| formula | space group | case | theory | remark | result | observed |
|---|---|---|---|---|---|---|
| GaAlNP | P222₁ | - | DFT (r2SCAN) | - | K0 126 GPa | - |
| Y₂Sc₂Si₃ | P-6m2 | - | DFT (PBEsol) | - | lattice parameter along the a axis 4.714 Å; lattice parameter c 8.942 Å | - |
| TaNbC2 | R-3m | neutral C vacancy, 28-atom cell, from the pure elements | PET-OMAD-S (machine-learned potential) | - | defect formation energy 0.1 eV | - |
| copper tungsten sulfide | - | ultrathin sheet | DFT (r2SCAN) | - | ionization potential 5.9 eV | - |
| (100) body-centered tetragonal zinc oxide surface | - | 8.3 Å film | DFT (PBE) | doubtful: it includes the strain energy of another functional's geometry | specific surface energy 0.6 J m⁻² | - |
| (001) zinc antimonate surface | P4₂/mnm | 14.0 Å film | DFT (PBEsol) | - | ionization potential 7.1 eV | - |
| Ge₃Si₃N₈ | R3 | O substitutional on N (next to 3 Ge), 1 in 16 | PBEsol+D3(BJ) | doubtful | net spin magnetisation per cell 0.000 μ_B; maximum site-projected spin moment 0.000 μ_B | - |
| (11-20) Pb₂SeTe surface | R-3m | 4.5 Å film | DFT (LDA) | - | ionization potential 4.9 eV | - |
| LaLuO3 | P3m1 | (11-20) surface, 7.5 Å film | DFT (PBE) | - | ionization potential 4.2 eV | - |
| trigonal Te | P3121 | (0001) surface, 4.0 Å film | WC | doubtful: it includes the strain energy of another functional's geometry | specific surface energy 0.6 J m⁻² | - |
| rhombohedral antimony triselenide | R-3m | ultrathin sheet, 2 layers | r2SCAN+rVV10 | - | ionization potential 5.3 eV | Sb2Se3 (orthorhombic, Pbnm setting, Pnma): ionisation energy 5.13 eV ((100) face, XPS valence band edge and secondary electron cut-off) |
| In₃Cu₅O₄ | P2 | neutral interstitial In, 24-atom cell | DFT (PBE) | - | maximum host-atom displacement 1.289 Å | - |
| (100) zirconium dioxide surface | P4₂/nmc | 10.7 Å film | DFT (PBE) | - | CBM depth below vacuum 2.1 eV | ZrO2 (phase not stated): electron affinity 2.07 eV |
| MgCd2Te2S | Imm2 | - | DFT (r2SCAN) | - | mean atomic volume 31 Å^3/atom | - |
| TlPb | - | (11-20) thin film, about 10 Å thick ({110} on the underlying cubic axes), with Sn for the outermost Pb | DFT (LDA) | - | mean nearest-neighbour distance 3.220 Å; thickness t measured between outermost atomic centres 8.342 Å; shortest interatomic distance between a substituted site and the remainder of the film 3.137 Å | - |
| In₂AsSb | P3m1 | neutral antisite Sb on the In sublattice (next to 1 As and 3 Sb), 36-atom cell, from the pure elements | SevenNet-l3i5 (machine-learned potential) | - | defect formation energy 1.2 eV | - |